First-principles data

formula, space group, case, functional, remark, result, expt.
HfSTe, "P-3m1, No. 164", "Sb atom occupying a Te lattice site, 1 in 8", HSE06+D3(BJ), doubtful, substitution energy 1.5 eV, -
Mg-Rh-Ag compound Mg4Rh2Ag3, "P-3m1, No. 164", "(10-10) slab, 3.8 Å film", r2SCAN, -, mean distance to the nearest neighbour 2.594 Å; distance between the film's outermost nuclei 3.395 Å; shortest distance between two atoms 2.525 Å, -
Sc4AuSeS2, "P2/m, No. 10", "neutral N at an interstitial site, 32-atom cell, from the pure elements", HSE06, doubtful: it includes the strain energy of another functional's geometry, defect formation energy -0.3 eV, -
Cd4ZnS3Se2, "Cm, No. 8", -, LDA, -, mean electron mass 0.07 m_e, -
gallium niobium oxide GaNbO4, "I-4, No. 82", "Ge atom occupying a Ga lattice site, 1 in 4", PBEsol, -, net spin moment of the cell 1 μB; largest spin moment on one atom 0.265 μB, -
Nb-Cu compound NbCu2, "I4/mmm, No. 139", "(110) slab, 9.6 Å film", HSE06, doubtful: it includes the strain energy of another functional's geometry, surface energy 1.9 J/m2, -
wurtzite-derived MgGeN2, -, "Zn atom occupying a Mg lattice site, 1 in 8", GW (G₀W₀@r²SCAN), -, calculated widest gap near the Fermi level 4.279 eV; calculated gap between filled and empty levels 4.279 eV, "MgGeN2 (Pna21): band gap 4.28 eV (film, optical transmittance)"
MnCo2Ge, Fm-3m, "Zn substituting for Ge, 1 in 8", PBEsol+DMFT, -, largest lasting moment of a d shell in the paramagnet 3.391 μB; largest instantaneous moment of a d shell 3.573 μB, -
strontium oxide SrO3, "Aea2, No. 41", "(100) slab, 11.7 Å film", HSE06, -, surface energy 0.5 J/m2, -
Nb-Co-In compound Nb2Co2In, "P4/mbm, No. 127", "(100) slab, 7.0 Å film", r2SCAN, -, mean distance to the nearest neighbour 2.481 Å; distance between the film's outermost nuclei 5.358 Å; shortest distance between two atoms 2.394 Å, -
HfTiAu2, C2/m, -, MACE-MPA-0 (machine-learned potential), -, volume 18 Å³/atom, -
magnesium yttrium scandium selenide MgY3Sc3Se8, "R-3m, No. 166", "neutral Se monovacancy (6-fold site), 30-atom cell", LDA, -, density of states within about 0.4 eV of the Fermi level 0.340 states/eV per atom, -
PbFe2P4O14, "P-1, No. 2", -, r2SCAN, not the ground state, largest spin moment on one atom 4.130 μB, -
barium indium germanide Ba3In2Ge2, "Immm, No. 71", "(010) slab, 10.1 Å film", r²SCAN+SOC, -, work function 2.8 eV, -
indium gallium phosphide InGa2P3, "C2/m, No. 12", "(100) slab, 11.9 Å film", MS-B86bl, -, ionization energy 4.7 eV, -
Ga8Al4As2BiSb9, "P3m1, No. 156", middle pair, r²SCAN+rVV10, doubtful: it includes the strain energy of another functional's geometry, interaction energy of the pair (negative for attraction) -0.094 eV, -
Cu-Al compound CuAl7, "P4/mmm, No. 123", "Li atom occupying a Cu lattice site, 1 in 4", r2SCAN, -, lattice constant a 3.954 Å; lattice constant c 7.904 Å; mean distance from the doped site to its 12 nearest neighbours 2.789 Å; change in volume per atom 1.074 %, -
Cs4In2S5, P-1, -, r2SCAN, -, lattice constant a 7.896 Å; lattice constant b 9.826 Å; lattice constant c 11.24 Å, "a = 9.687, b = 11.155, c = 7.788 Å (single crystal, 123 K, single-crystal X-ray diffraction, on the paper's own axes)"
Sr5Cu3, Fmmm, "neutral Cu vacancy (9-fold site), 32-atom cell", r2SCAN, -, mean outward shift of the defect site's first shell of neighbours 0.189 Å; largest shift of a host atom 0.189 Å, -
Sc3Pd2Ga4, P-6, -, PBEsol, -, energy of formation -0.8 eV/atom, -
Fr-Bi compound Fr3Bi, "Fm-3m, No. 225", "(110) slab, 6.6 Å film", BEEF-vdW, -, work function 2.4 eV, -
iron chromium selenide FeCr2Se4, "C2/m, No. 12", "(010) slab, 7.2 Å film", PBEsol, -, net moment 0.9 μB/atom, -
yttrium nickel aluminum germanide Y3NiAl3Ge2, "P-62m, No. 189", "(10-10) slab, 11.9 Å film", optB86b-vdW, -, work function 3.2 eV, -
minium (Pb3O4), -, "Sb atom occupying a Pb lattice site (6-fold site), 1 in 12", PBEsol, -, substitution energy -1.6 eV, -
Ti-Ir compound TiIr, "Cmcm, No. 63", "(010) slab, 4.1 Å film", HSE06, -, work function 4.4 eV, -
La-Cu-In compound LaCuIn, "P31m, No. 157", -, PBEsol+D3(BJ), -, density of states within about 0.4 eV of the Fermi level 0.683 states/eV per atom, -
Sc3Pt7Si4, P-1, "neutral Pt vacancy (next to 5 Pt, 4 Sc and 3 Si), 28-atom cell, from the pure elements", HSE06, doubtful: it includes the strain energy of another functional's geometry, defect formation energy 2.5 eV, -
SrLa2Ag, P4mm, "Ba substituting for Sr, 1 in 8", PBEsol, -, substitution energy 0.1 eV, -
magnesium cadmium mercury sulfide MgCdHgS3, "Imm2, No. 44", "(010) slab, 6.2 Å film", PBEsol, -, surface energy 0.5 J/m2, -
Sm6O6TeS2, "P-31m, No. 162", -, rMS-RPBEl, -, largest spin moment on one atom 5.009 μB, -
manganese chromium gallium sulfide Mn2Cr3GaS8, "R-3m, No. 166", "neutral Cr-on-Mn antisite, 28-atom cell, from the pure elements", HSE06, doubtful: it includes the strain energy of another functional's geometry, defect formation energy 1.3 eV, -
MgPtAs, F-43m, "(110) surface, 6.4 Å film", r2SCAN, doubtful, density of states within about 0.2 eV of the Fermi level 0.482 states/eV per atom, -